{"compound": "Ca2SiF8", "space_group": "C2/m", "system": "fixed Sr2SiF8 cell", "method": "PBEsol", "calculated smallest direct gap [eV]": 6.706}
{"compound": "B3 magnesium telluride", "method": "HSE06", "calculated band gap [eV]": 3.3, "experiment": "band gap 3.5 eV (quoted in the Experimental column of Table 1)"}
{"compound": "Lu2AuCuGe2", "space_group": "P3m1", "method": "HSE06", "remark": "doubtful: it includes the strain energy of another functional's geometry", "formation energy [eV per atom]": -0.8}
{"compound": "ScAg2Zn3", "space_group": "P6/mmm", "method": "HSEsol", "remark": "without LO-TO splitting", "highest zone-center phonon frequency [cm⁻¹]": 269}